Calculations on monoclinic Be1 P1 Pb1 Sb1 (Cc) (lattice fixed to that of BeSnPSb) with HISS yield a density of states within about 0.2 eV of the Fermi level of 0.015 states/eV per atom. Calculations on tetragonal ordered Mn3Si0.5Ge0.5C (I-42m) (biaxially strained by +3% in the (001) plane) with DFT (LDA) yield a density of states within about 0.2 eV of the Fermi level of 0.870 states/eV per atom, a spin polarisation near the Fermi level of -7.74 % and a largest spin moment on one atom of 2.335 μB. Calculations on rhombohedral Al2 Ba1 O6 Sc1 (R-3) with MACE-MPA-0 (machine-learned potential) (remark: without LO-TO splitting) yield a top optical phonon of 523 cm-1. Calculations on wurtzite ZnS (P63mc) with rVV10 yield a volume of 20.4 Å³/atom. In the lab, it shows a volume of 19.81 Å³/atom (diffraction).